Al3BP4 (P-43m)
functional: PBEsol+D3
V/N: 18 Å³/atom

β-MgPd₃ (Pm3̄m)
functional: EAM (force field)
V/N: 16 Å³/atom

Cd₃S₂Se (P3̄m1)
functional: PBEsol
V/N: 21 Å³/atom

InSb7 (Im-3m)
functional: PBE
V/N: 27 Å³/atom

PtSiSe2TeS (Cm)
functional: rev-vdW-DF2
V/N: 22 Å³/atom

Ga₃Al₃Sb₃BiAs₂ (Cm)
functional: PBE
V/N: 28 Å³/atom

ordered CsBr₀.₅Cl₀.₅ (Fm3̄m)
functional: PBE+D3(BJ)
V/N: 38 Å³/atom

cubic CaTiO3 (Pm-3m)
functional: r2SCAN
V/N: 11 Å³/atom
measured: CaTiO3 (Pnma): volume 11.18 Å³/atom (diffraction)

Zn3WN4 (Pmn21)
functional: r2SCAN
V/N: 12 Å³/atom

NiAl (R3̄m)
functional: PBEsol
V/N: 12 Å³/atom
measured: NiAl (Pm-3m): volume 11.96 Å³/atom (diffraction)

TiO₂ (P4₂/nmc)
functional: PBEsol
V/N: 10 Å³/atom
measured: TiO2 (P42/mnm): volume 10.41 Å³/atom (diffraction)

ordered Mg₀.₂₅Zn₀.₇₅F₂ (Immm)
functional: PBEsol
V/N: 11 Å³/atom

lautite (CuAsS)
functional: PET-MAD-S 1.6 (machine-learned potential)
V/N: 19 Å³/atom
measured: volume 19.37 Å³/atom (diffraction)

AlAg (R3̄m)
functional: EAM (force field)
remark: doubtful: it relaxed to a cell whose proportions differ from the given one's by over 8%
V/N: 17 Å³/atom

AuCdSn₈ (C222)
functional: PBEsol
V/N: 26 Å³/atom

Nowotny–Juza LiZnAs
functional: PBE
V/N: 18 Å³/atom

Nb₁₂Al₂GaSn (Fm3̄)
functional: PET-MAD-S 1.6 (machine-learned potential)
V/N: 18 Å³/atom

SrCaHfZrO₆ (I4̄)
functional: PBE
V/N: 14 Å³/atom

YAlO₃ (R3̄c)
functional: PBE
V/N: 10 Å³/atom
measured: YAlO3 (P63/mmc): volume 12.34 Å³/atom (diffraction)

HfBiZn (P4/mmm)
functional: PBEsol
V/N: 22 Å³/atom

ZrGe₂ (P2₁/m)
functional: MACE-MPA-0 (machine-learned potential)
V/N: 18 Å³/atom
measured: ZrGe2 (Cmcm): volume 17.78 Å³/atom (diffraction)

rock-salt EuO
functional: SevenNet-l3i5 (machine-learned potential)
V/N: 16 Å³/atom
measured: volume 17.01 Å³/atom (diffraction)

diamond cubic Si
functional: PBEsol
V/N: 20 Å³/atom
measured: volume 20.02 Å³/atom (298 K, diffraction)

ordered Hf₀.₅Zr₀.₅O₂ (Pmmn)
functional: r2SCAN
V/N: 11 Å³/atom